According to DFT (PBEsol), MgO (space group I4/m) has a calculated band gap E_g of 3.27 eV. As measured, MgO (Fm-3m) has a band gap of 7.8 eV. According to DFT (PBEsol), monoclinic Cu2 Se3 Si1 (space group Cm) (Cm ordering, 56% unlike pairs) has an energy relative to the ordered Imm2 structure of 0.000 meV atom⁻¹. According to r2SCAN meta-GGA, trigonal C4 Mo1 Si2 Zr1 (space group P3m1) (P3m1 ordering, 20% unlike pairs) has an a-axis lattice constant of 3.208 Å, a unit-cell edge length c of 11.08 Å, a density ρ of 4.897 g/cm3 and a mean distance to the closest neighbouring atom of 1.947 Å. According to DFT (PBEsol), rhombohedral Al1 Co3 Ni1 Ta1 (space group R3m) has a V/N of 11.9 A^3/atom. According to r2SCAN meta-GGA, monoclinic Al2 As3 Ga4 P3 (space group Pm) (+3.6% strain applied along the [100] axis) has a calculated band gap E_g of 1.28 eV. According to PBEsol+DMFT, hexagonal Ga1 Mn1 Ni6 (space group P-6m2) has a largest paramagnetic-state d-shell local moment at long times of 3.521 μB and a maximum instantaneous local moment of a d shell of 3.688 μB. According to AM05, orthorhombic Al1 Fe1 Ge1 (space group Pnma) (remark: doubtful: it includes the strain energy of another functional's geometry) has a relative energy E_rel (reference: P4/nmm structure) of 74.95 meV atom⁻¹. According to rev-vdW-DF2, trigonal ordered Ge0.375Si0.625C (space group P3m1) has an a-axis lattice constant of 2.911 Å, a unit-cell edge length c of 25.74 Å, a density ρ of 3.995 g/cm3 and a mean distance to the closest neighbouring atom of 1.847 Å.